First-principles data

With r2SCAN+D3(BJ), we obtain for InGa3Te2Se2 (R3m) (-1% biaxial strain in the (0001) plane) a strain normal to the (0001) plane of 0.655 %.

Calculations on antiperovskite CuCo3N with SOGGA11 yield a magnetic moment of 0.81 μB per atom.

Calculations on GaNi4As3 (#187) with DFT-PBEsol yield a bulk modulus of 154 GPa.

Calculations on NbSe2I2 (#12) with HSE06+D3 (remark: without LO-TO splitting) yield a highest zone-center phonon of 355 cm⁻¹.

With HSE03, we obtain for LaNiCuGa (R3m) (+3% uniaxial strain along [1-100]) a volume of 19.3 Å³ per atom.

Calculations on W4STe7 (#156) with hybrid DFT (HSE06) (remark: doubtful) yield a theoretical band gap of 0.40 eV.

With DFT (r2SCAN), we obtain for CuNbTi (#129) a density of 7.324 g/cm³, a mean distance to the nearest neighbour of 2.677 Å, a lattice constant a of 3.211 Å, a lattice constant c of 8.983 Å and a mean distance from the Nb site to its 14 nearest neighbours of 2.968 Å.

With HSE06+BSE, we obtain for K4SeSO6 (#156) (under biaxial strain of -1% in the (0001) plane) a binding energy of the lowest direct exciton of 2.028 eV, an energy of the lowest bright exciton of 4.176 eV and a refractive index at 589 nm with excitons of 1.730.

Calculations on K2GeBr4 (C2/m) (+1% biaxial strain in the (001) plane) with DFT (r2SCAN) (remark: without LO-TO splitting) yield a highest zone-center phonon of 145 cm⁻¹.

With HSE12, we obtain for AlGa2Ni2 (#164) (remark: without LO-TO splitting) a highest zone-center phonon of 354 cm⁻¹.

With hybrid DFT (HSE06), we obtain for dinickel boride (#140) ([001] axis strained by +2.4%, remaining dimensions unchanged) a density of states within about 0.2 eV of the Fermi level of 0.366 states/eV per atom, an energy relative to the unstrained cell of 5.429 meV/atom and a uniaxial stress, positive in tension of 8.471 GPa.

With DFT-PBEsol, we obtain for orthorhombic perovskite yttrium indium oxide (applied [001]–[010] shear of +0.75%) a theoretical band gap of 2.77 eV. In experiments on unstrained YInO3 (P63cm), the band gap is 3.8 eV (powder, diffuse reflectance edge).

Calculations on K3NaN4Br2 (Cm) with DFT (r2SCAN) (remark: without LO-TO splitting) yield a highest zone-center phonon of 1927 cm⁻¹.

Calculations on SnCu2Sr (#166) with DFT (r2SCAN) yield a volume of 22.8 Å³ per atom.

Calculations on W2RuPt (Pmmm) with DFT-PBEsol yield a volume of 14.8 Å³ per atom.

Calculations on LiKO (#64) (applied [100]–[010] shear of +0.75%) with DFT-PBEsol (remark: without LO-TO splitting) yield a highest zone-center phonon of 673 cm⁻¹.